Compound; Symmetry; Case; Theory; Remark; Result; measured
(010)-oriented ordered Sn0.5Si0.5O2 surface; Cmmm, No. 65; film thickness 6.4 Å; PBEsol; -; γ_surf 1.06 J m⁻²; -
pyrite-type PtSb2; Pa-3; (111) surface, 3.7 Å film; PET-OMat-S (machine-learned potential); doubtful: the cells may differ in a second way, such as a distortion that only some of them made, so their differences needn't come from the stated change; γ_surf 0.51 J m⁻²; -
Ca2TiNbO6; P4/mmm, No. 123; -; PBEsol; -; formation enthalpy -3.03 eV/atom; -
ordered Mg0.4Cd0.6Te; Cm, No. 8; Ga_Cd (site 2 of 3), substitution level 1/9; PBE; -; "calculated widest band gap in the vicinity of the Fermi level 0.856 eV; calculated electronic gap between occupied and empty levels 0.000 eV"; Mg0.4Cd0.6Te (alloy, F-43m): band gap = 2.35 eV (film, 5 K)
ordered Hg0.5Mg0.5Te; R3m, No. 160; -; LDA; doubtful: it includes the strain energy of another functional's geometry; formation enthalpy -0.47 eV/atom; -
L12 PtNi3; Pm-3m, No. 221; -; LDA; -; "electronic density of states near the Fermi level (within about 0.2 eV) 1.690 states/eV per atom; spin polarization near the Fermi level -62.34 %; highest spin magnetic moment among all atomic sites 0.652 μB"; -
Zr2TiPtSi4; Pm, No. 6; Nb_Zr (15-fold site), 12.5% Nb doping; PBEsol; -; electronic density of states near the Fermi level (within about 0.4 eV) 0.530 states/eV per atom; -
(010)-oriented TiNiAl4 surface; Amm2, No. 38; film thickness 5.9 Å; PBEsol; -; calculated E_gap 0.00 eV; -
FeCoTe2; P-4m2, No. 115; -; LDA; -; "C13 29.64 GPa; C33 65.98 GPa; C44 21.86 GPa; VRH Poisson's ratio 0.258"; -
CdSnAs2 (cadmium tin arsenide); R-3m, No. 166; In_Sn, substitution level 1/7; PBEsol; -; electronic density of states near the Fermi level (within about 0.4 eV) 0.514 states/eV per atom; -
Sn4SO3; -; 2D sheet; PBE; -; calculated E_gap 1.82 eV; -
ZrTiO4; P2/c; (001) surface, 10.3 Å film; HSEsol; -; valence band maximum below the vacuum level 7.29 eV; -
MgAg3; I4/mmm; neutral Ag vacancy (site 2 of 2), 32-atom cell; PBEsol; -; "average nearest-neighbor outward relaxation at the defect site -0.033 angstrom; largest displacement magnitude among host-lattice atoms 0.091 angstrom"; -
CdZnSSe; P3m1; (11-20) surface, 8.2 Å film; PBEsol+D3(BJ); doubtful: it includes the strain energy of another functional's geometry; γ_surf 0.57 J m⁻²; -
In2Al3P4As; R3m; -; PET-OMat-S+D3(BJ) (machine-learned potential); -; lowest zone-centre optic mode frequency (negative when imaginary) 41.11 cm-1; -
zinc-blende GaSb; F-43m; -; PET-MAD-S 1.6 (machine-learned potential); -; average volume per atom 28.9 Å³ per atom; -
β-gallium nitride; -; Pb_Ga, substitution level 1/16; PBE; -; energy of substitution 4.05 eV; -
ordered BiSbSe0.5Te2.5; C2/m, No. 12; 2D sheet, 1-layer-thick film; SevenNet-0+D3(BJ) (machine-learned potential); -; cleavage energy 0.40 J m⁻²; -
(001)-oriented rocksalt aluminum arsenide surface; Fm-3m, No. 225; film thickness 13.1 Å; PBEsol; -; "mean distance to the closest neighbouring atom 2.583 angstrom; film thickness measured between the outermost atomic centers 10.76 angstrom; smallest interatomic separation 2.542 angstrom"; -
(11-20)-oriented PdNiBi2 surface; P-3m1, No. 164; film thickness 6.4 Å; PBEsol; -; electronic density of states near the Fermi level (within about 0.2 eV) 0.842 states/eV per atom; -
BiSb3Te6; Cm, No. 8; Si_Sb (site 3 of 3), substitution level 1/9; vdW-DF-C09; doubtful; "net spin magnetisation per cell 0.001 μB; highest spin magnetic moment among all atomic sites 0.000 μB"; -
O3-NaTiO2; R-3m; -; PW91; -; "electronic density of states near the Fermi level (within about 0.4 eV) 0.461 states/eV per atom; spin polarization near the Fermi level 28.97 %; highest spin magnetic moment among all atomic sites 0.520 μB"; -
3R-molybdenum diselenide; -; 2D sheet, number of layers: 4; PBE; -; calculated minimum direct energy gap 1.347 eV; bulk MoSe2 (P63/mmc): smallest direct gap = 1.47 eV (single crystal, optical absorption)
Sn2Si3Ge5; Cm; As substituting for Ge (site 2 of 5), 1 in 15; LDA; doubtful: it includes the strain energy of another functional's geometry; energy of substitution 0.45 eV; -